Compound; Symmetry; Case; Theory; Remark; Result; measured
SrGaO; P21/m; -; r²SCAN; -; "D_calc 5.31 g cm⁻³; energy above the lowest-energy combination of other phases 69 meV per atom; cohesive energy 4.43 eV atom⁻¹; DOS at the Fermi level 0.11 per eV per atom"; -
tetragonal ScTi2Mn; I4/mmm, No. 139; -; r²SCAN; -; net spin moment 0.01 μ_B/atom; -
hexagonal Al3BC3; P6_3/mmc, No. 194; -; r²SCAN; -; "D_calc 2.68 g cm⁻³; energy above the lowest-energy combination of other phases 6 meV per atom; cohesive energy 5.91 eV atom⁻¹"; Al3BC3 (phase not stated): density = 2.58 g/cm³ (ceramic)
monoclinic Ba3FeTiN4; C2/m, No. 12; -; r²SCAN; -; theoretical E_g 1.02 eV; -
VMn; Pm-3m; -; r²SCAN; -; "D_calc 6.68 g cm⁻³; cohesive energy 4.17 eV atom⁻¹; DOS at the Fermi level 0.624 per eV per atom"; -
orthorhombic ScWAs3; Pmn2_1, No. 31; -; r2SCAN+rVV10; -; cell volume per atom 18.2 Å³/atom; -
V7Co5H10; P4/mmm; double counting: fixed, bands: r2scan, kelvin: 600; r2SCAN+DMFT at 600 K with a fixed double counting, paramagnetic; -; "gap in the paramagnetic DMFT spectral function 0.0 eV; largest dynamically screened local magnetic moment along a single axis in the paramagnetic phase (DMFT) 0.93 μB; largest instantaneous local magnetic moment along one axis from DMFT 1.89 μB"; -
monoclinic Fe3(OH)9·H2O; P2_1, No. 4; -; r2SCAN+U+rVV10; -; ΔH_f -1.26 eV atom⁻¹; -
orthorhombic C2N2S; Pbca, No. 61; -; HSE06+D3; -; cell volume per atom 21.1 Å³/atom; volume = 18.88 Å³/atom (diffraction)
triclinic Mo19O49; P1, No. 1; -; r2SCAN+U; -; "modulus of rigidity 20 GPa; E-modulus 48 GPa"; -
tetragonal Y2Fe3CoSi4; P4/nmm, No. 129; (106)-oriented surface; r²SCAN; -; surface formation energy 1.64 J/m2; -
TiSi3; I4/mmm; -; r²SCAN; -; net spin moment 0.00 μ_B/atom; -
trigonal Ti3Nb2Mn6Sn; P-3m1, No. 164; j: 0.4, double counting: fixed, bands: r2scan, kelvin: 600; r2SCAN+DMFT at 600 K with J = 0.4 eV and a fixed double counting; -; smaller of the magnetic-ion shares of the valence and conduction band edge states in DMFT, taken as 0 when no gap exists or a wide band sets it 0.00 %; -
SrMo2O4; P4/mmm; -; r²SCAN; -; "D_calc 6.60 g cm⁻³; energy above the lowest-energy combination of other phases 64 meV per atom; cohesive energy 5.80 eV atom⁻¹; DOS at the Fermi level 0.33 per eV per atom"; -
ScZrMn3Co; P63mc; -; PBEsol+DMFT at 600 K with a fixed double counting; -; smaller of the magnetic-ion shares of the valence and conduction band edge states in DMFT, taken as 0 when no gap exists or a wide band sets it 0.00 %; -
triclinic ZnNiSb2O5; P-1, No. 2; -; r2SCAN+U+rVV10; -; theoretical E_g 2.02 eV; -
triclinic Mo5Re3O24; P1, No. 1; -; r2SCAN+U; -; net spin moment 0.00 μ_B/atom; -
Li5AgHg3Sb4; P-4m2; -; r2SCAN+rVV10; -; "D_calc 7.12 g cm⁻³; energy above the lowest-energy combination of other phases 16 meV per atom; cohesive energy 2.26 eV atom⁻¹; DOS at the Fermi level 0.06 per eV per atom"; -
triclinic MgSO3·5H2O; P-1, No. 2; -; r2SCAN+rVV10; -; K_0 38 GPa; -
rhombohedral Sc2O3; R-3c, No. 167; -; AFQMC on cohesion (with the RPA's size correction); -; "AFQMC atomization energy per atom 7.08 eV atom⁻¹; correlation share of E_coh 30 %"; Sc2O3 (Ia-3): cohesive energy = 7.07 eV per atom (heats of formation)
VNi3P3; Pmmn; -; r2SCAN+rVV10; -; net spin moment 0.00 μ_B/atom; -
TiBO3; C2/c; -; r²SCAN; not an altermagnet; "spin polarisation of the current along its most favourable direction 0.00 %; maximal altermagnetic spin-splitting energy 0.00 eV; average altermagnetic spin splitting 0.000 eV"; -
monoclinic Ti2Ni4P3; Pm, No. 6; -; r2SCAN+rVV10; -; ΔH_f -0.94 eV atom⁻¹; -
trigonal Mg2HfAs; P3, No. 143; -; r2SCAN+rVV10; -; ΔH_f -0.51 eV atom⁻¹; -
rhombohedral Hf2MnAl3; R-3m, No. 166; (11-20)-oriented surface; r²SCAN; -; WF 4.29 eV; -
FeNi3Si2; Pmc21; -; r²SCAN; -; "largest atomic magnetic moment 2.14 μB; magnetisation μ_0M 0.00 T; magnitude of the spin polarisation P at the Fermi energy 0.00 %; energy change from FM to the most stable non-FM ordering -54 meV per magnetic atom"; -
orthorhombic CaBe3O4; Pca2_1, No. 29; -; r²SCAN; -; "D_calc 3.12 g cm⁻³; energy above the lowest-energy combination of other phases 90 meV per atom; cohesive energy 6.05 eV atom⁻¹"; -
tetragonal AgMgCdInTe4; I-4, No. 82; -; r2SCAN+rVV10; -; ΔH_f -0.54 eV atom⁻¹; -
hexagonal SrCa2Be6Al3P9; P6_3, No. 173; -; r²SCAN; -; "D_calc 2.60 g cm⁻³; energy above the lowest-energy combination of other phases 81 meV per atom; cohesive energy 4.07 eV atom⁻¹"; -
BaCoGaN2; P1; -; r²SCAN; -; net spin moment 0.00 μ_B/atom; -
Nb3Mn3GeSiB; P-6; -; PBEsol; -; "D_calc 8.01 g cm⁻³; energy above the lowest-energy combination of other phases 8 meV per atom; DOS at the Fermi level 0.42 per eV per atom"; -
tetragonal Mo2CrB2; P4/mbm, No. 127; -; r²SCAN; -; ΔH_f -0.43 eV atom⁻¹; -